Calculated properties

Crystal; Space group; System; experiment; Method; Remark; Result
Fe12B5Si; Immm; neutral Fe vacancy (14-fold site), 36-atom cell, from the pure elements; -; r2SCAN+rVV10; doubtful: it includes the strain energy of another functional's geometry; E_f 1.8 eV
YPd2Si (10-10) surface; P6_3/mmc; slab thickness = 7.3 Å; -; r²SCAN; -; work function φ 3.6 eV
BaCa3Ru4O12; Pm; -; -; PBEsol; -; "Ca–neighbour distance averaged over the 8 closest atoms 2.493 Å; Ba–neighbour distance averaged over the 8 closest atoms 2.665 Å"
strontium orthogermanate (Sr2GeO4); P2_1/c; P_O center (site 1 of 4), substitution level 1/16; -; MACE-MPA-0 (machine-learned potential); -; ΔE_sub 5.5 eV
RuRhTe4; P21/c; neutral Rh-on-Ru antisite, 24-atom cell; -; HSEsol; -; density of states within about 0.4 eV of the Fermi energy 0.489 states/eV per atom
ordered Mg0.5Zn0.5Pt3; Fm-3m; -; -; PET-OMat-S (machine-learned potential); -; cell volume per atom 15 Å³ per atom
TaNb14Mo; P4/mmm; neutral Nb vacancy (site 2 of 5), 32-atom cell, from the pure elements; -; PBEsol; -; E_f 2.6 eV
ZrPtPd4; F-43m; -; -; HSE06; -; "density of states within about 0.4 eV of the Fermi energy 0.472 states/eV per atom; G_Hill 65.81 GPa; Hill-averaged Young's modulus 177.2 GPa; c11 276.0 GPa; c12 149.6 GPa; c44 67.60 GPa"
La2AsBi; R-3m; -; -; PET-OMat-S (machine-learned potential); -; lowest Γ-point phonon frequency excluding acoustic modes (imaginary reported as negative) 83.93 cm-1
CrMn2Co; Fm-3m; Zn_Co center, substitution level 1/8; -; PBEsol; doubtful; ΔE_sub 0.4 eV
La4GaSn3; Pmm2; Pb_Sn center (site 2 of 3), substitution level 1/12; -; vdW-DF-cx; -; density of states within about 0.4 eV of the Fermi energy 0.863 states/eV per atom
SrLa3Au4; P4/mmm; -; -; optB86b-vdW; -; density of states within about 0.4 eV of the Fermi energy 0.822 states/eV per atom
zirconium monotelluride (ZrTe); P-6m2; -; volume 23.68 Å³/atom (diffraction); optPBE-vdW; -; cell volume per atom 25 Å³ per atom
Li3AcBi2; P-3m1; -; -; HSE06; -; enthalpy of formation -0.9 eV/atom
TiTa2NbC4; R3m; Nb_Ta^{×} center (site 1 of 2), 32-atom supercell; -; r²SCAN; -; density of states within about 0.4 eV of the Fermi energy 0.310 states/eV per atom
Hf4ZnInC2; P-6m2; -; -; HSE06; doubtful: it includes the strain energy of another functional's geometry; enthalpy of formation -0.7 eV/atom
Ir5ZnAl4; P4/mmm; Ge_Al center (8-fold site), substitution level 1/16; -; PET-OMat-S (machine-learned potential); -; ΔE_sub 2.3 eV
yttrium orthoaluminate (YAlO3); -; (010) slab, ~11 Å thick, indexed on the ordered crystal's axes, outermost O replaced by Se; -; HSE06; -; electron affinity χ 4.1 eV
Ti3SiO8; Cm; V_Ti^{×} center (5-fold site), 36-atom supercell; -; vdW-DF-C09; -; "total spin moment m_s of the cell 4 μ_B; maximum atom-resolved spin moment 1.381 μ_B"
YAgAl; P31m; V_Y^{×} center, 54-atom supercell; -; PBEsol; -; density of states within about 0.4 eV of the Fermi energy 0.598 states/eV per atom
lithium azide (LiN3); -; (010) surface, slab thickness = 8.2 Å; -; HISS; doubtful: it includes the strain energy of another functional's geometry; surface energy 0.2 J m-2
SrCaPd2P2; Pmm2; -; -; HSE06; doubtful: the cell's symmetry or starting geometry may have kept it from a lower structure; enthalpy of formation -1.1 eV/atom
Hf3ZrRh2; P4mm; Nb substituting for Zr, 1 in 4; -; PBEsol; -; ΔE_sub 0.4 eV
cesium hexachloroplumbate(IV) (Cs2PbCl6); P-3; V_Cl^{×} center, 27-atom supercell; -; evGW0@r2SCAN; -; "calculated largest gap near E_F 2.589 eV; calculated energy of the lowest unoccupied state relative to the highest occupied state 1.827 eV"
Ti5P3; P63/mcm; neutral H interstitial, 32-atom cell, P-rich; -; TM; doubtful: it includes the strain energy of another functional's geometry; E_f -0.5 eV
In4N2PAs; R3m; S substituting for N (site 2 of 2), 1 in 8; -; mBEEF; -; density of states within about 0.4 eV of the Fermi energy 0.097 states/eV per atom
NiGeO3 (0001) surface; R-3; slab thickness = 4.5 Å; -; r2SCAN+rVV10; -; surface energy 1.2 J m-2
YSc2Rh3; P4/mmm; -; -; AM05; -; density of states within about 0.4 eV of the Fermi energy 0.464 states/eV per atom
Mg2PN3; Cmc21; Y substituting for Mg, 1 in 16; -; PBEsol; doubtful: the moment doesn't fit the electron count, so bands are partly filled on this k-mesh; "total spin moment m_s of the cell 0.889 μ_B; maximum atom-resolved spin moment 0.177 μ_B"
Pt5GaAs; P4/mmm; Ge_As center, substitution level 1/4; -; r²SCAN; -; "a-axis length 3.950 Å; lattice constant c 7.045 Å; mean dopant-site bond length (CN = 8) 2.523 Å; atomic volume change ΔΩ/Ω_0 -0.256 %"
MnCu3Al4; P4/mmm; neutral Mn vacancy, 32-atom cell, from the pure elements; -; PET-OMat-S (machine-learned potential); -; E_f 1.1 eV
MgZr2In5; Pbam; Cd substituting for In (site 2 of 3), 1 in 20; -; PET-OMat-S (machine-learned potential); -; ΔE_sub -0.1 eV